{"formula": "Sr3Y2Cu2O5Se2", "sg": "#139", "xc": "PBEsol", "conduction-band effective mass [m_0]": 0.23}
{"formula": "CsNa2Au3Sb2", "sg": "#166", "xc": "PET-OMat-S (machine-learned potential)", "bulk modulus B [GPa]": 16}
{"formula": "TiWIr6", "sg": "#187", "xc": "OFR2", "D(E) averaged from about 0.2 eV below to about 0.2 eV above EF [states/eV per atom]": 0.395}
{"formula": "C10H10Br6IN2P", "sg": "#12", "xc": "r2SCAN+D3(BJ)", "remark": "doubtful", "mh* (harmonic average over directions) [m_0]": 1.356}
{"formula": "CsRbNbCl4Br2", "sg": "I-4m2", "case": "-3% uniaxial strain along [001]", "xc": "r2SCAN", "computed electronic band gap [eV]": 0.00}
{"formula": "ordered CdS0.5Te0.5", "sg": "#26", "xc": "PBEsol", "computed electronic band gap [eV]": 0.58}
{"formula": "calcium hexafluorosilicate", "sg": "#148", "case": "uniaxially strained by +1% along [0001]", "experimental value": "unstrained CaSiF6 (R-3): a = 5.35, c = 13.583 Å (laboratory powder X-ray diffraction); unstrained CaSiF6 (phase not stated): density 2.66 g/cm³ (291 K)", "xc": "HSE06", "remark": "doubtful: the pseudopotential, basis or grid may have caused an error", "unit-cell edge length a [Å]": 5.477, "mass density [g/cm3]": 2.527}
{"formula": "AlB5N3P3", "sg": "#38", "xc": "OFR2", "remark": "doubtful", "D(E) averaged from about 0.4 eV below to about 0.4 eV above EF [states/eV per atom]": 0.186}
{"formula": "K4Li2AlGaP4", "sg": "I222", "case": "+0.75% biaxial strain in the (001) plane", "xc": "r2SCAN", "conduction-band effective mass [m_0]": 0.66}
{"formula": "Cu4Ge2TeSSe4", "sg": "#8", "case": "biaxial ε∥ = -1%, (010) plane", "xc": "HSE06", "computed lowest direct band-gap energy E_dir [eV]": 0.962, "strain energy [meV/atom]": 1.541, "mean in-plane stress σ∥ (positive = tensile) [GPa]": -1.207}
{"formula": "Nb4Zn3", "sg": "#191", "xc": "HSE06", "volume per atom [Å^3/atom]": 16.1}
{"formula": "ruthenium(III) iodide", "sg": "#193", "xc": "SCAN", "D(E) averaged from about 0.2 eV below to about 0.2 eV above EF [states/eV per atom]": 0.979}
{"formula": "V2PdSi2", "sg": "#127", "case": "biaxial ε∥ = -2.25%, (001) plane", "xc": "r2SCAN", "D(E) averaged from about 0.2 eV below to about 0.2 eV above EF [states/eV per atom]": 0.828, "strain energy [meV/atom]": 12.68, "mean in-plane stress σ∥ (positive = tensile) [GPa]": -7.020}
{"formula": "Mn4PdPtNi4", "sg": "#83", "xc": "PET-OMat-S (machine-learned potential)", "single-crystal elastic constant C44 [GPa]": 101.3, "Poisson's ratio from the Hill-averaged bulk and shear moduli": 0.317, "longitudinal sound velocity vl (polycrystalline) [km s⁻¹]": 4.901, "transverse wave speed cT in a polycrystalline solid [km s⁻¹]": 2.539, "θD from elastic constants [K]": 360.7}
{"formula": "cesium silver bismuth chloride double perovskite", "sg": "#225", "case": "biaxial ε∥ = -1.5%, (001) plane", "xc": "HSE06", "computed lowest direct band-gap energy E_dir [eV]": 3.863, "mh* (harmonic average over directions) [m_0]": 0.421, "strain energy [meV/atom]": 1.950, "mean in-plane stress σ∥ (positive = tensile) [GPa]": -0.648}
{"formula": "Pb4Sn4SeTe7", "sg": "#160", "case": "pressure: 1.5 GPa", "xc": "r2SCAN", "volumetric change [%]": -3.012}
{"formula": "krypton", "sg": "#225", "case": "pressure: 4 GPa", "experimental value": "Kr (solid, Fm-3m) at ambient pressure: electron mass 0.5 m_e (from Wannier series of methyl iodide impurity, impurity absorption spectra)", "xc": "r2SCAN", "conduction-band effective mass [m_0]": 0.38}
{"formula": "HfNbS4", "sg": "#12", "xc": "LAK", "D(E) averaged from about 0.2 eV below to about 0.2 eV above EF [states/eV per atom]": 0.408}
{"formula": "Co2NiSn", "sg": "#123", "xc": "GAM", "D(E) averaged from about 0.2 eV below to about 0.2 eV above EF [states/eV per atom]": 1.692, "avg. Fermi velocity vF [10⁵ m/s]": 1.829, "spin polarization near the Fermi level [%]": -70.92, "Hill-averaged shear modulus GH [GPa]": 52.71, "aggregate Young's modulus Y (VRH) [GPa]": 139.9, "single-crystal elastic constant C11 [GPa]": 172.5}
{"formula": "TiIrO3", "sg": "R-3m", "xc": "PBEsol", "lowest zone-center optical phonon frequency (negative if imaginary) [cm-1]": -512.7}
{"formula": "AlBNP", "sg": "#12", "case": "pressure: 10 GPa", "xc": "rev-vdW-DF2", "volume per atom [Å^3/atom]": 11.9}
{"formula": "Cd4SSe2Te", "sg": "#121", "xc": "PBEsol+D3(BJ)", "remark": "doubtful: it includes the strain energy of another functional's geometry", "enthalpy of formation [eV/atom]": -0.46}
{"formula": "Hg7Cu", "sg": "Cmmm", "xc": "r2SCAN", "volume per atom [Å^3/atom]": 22.9}
{"formula": "Ca2ScIn9", "sg": "#139", "xc": "PBEsol", "volume per atom [Å^3/atom]": 23.8}